Calculated properties

crystal, space group, theory, mean atomic volume [Å^3/atom], experiment
Au2In3, P63/mmc, r2SCAN meta-GGA, 23, -
triclinic CoOs2As6, P-1, r2SCAN meta-GGA, 17, -
tetragonal ordered Sn0.375Ge0.5Si0.125, I-42m, r²SCAN+rVV10, 26, -
orthorhombic Ga5P3Se3, Pmm2, r²SCAN+rVV10, 22, -
TaWSi4, P4/mmm, r²SCAN+rVV10, 14, -
trigonal SrPa2O6, P-3m1, HSE06 hybrid DFT, 14, -
YMgHf2N4, Imma, r2SCAN meta-GGA, 12, -
ZnF2, P-3m1, HSE06+D3, 12, ZnF2 (P42/mnm): volume = 11.56 Å³/atom (diffraction)
NaCl-type PaC, -, r²SCAN+rVV10, 16, -
V2MnCo2NiSb3, Imm2, r2SCAN meta-GGA, 16, -
orthorhombic KVWO6, Pna2_1, r2SCAN meta-GGA, 15, -
orthorhombic Ag2ZnSnS4, C222_1, r2SCAN meta-GGA, 24, -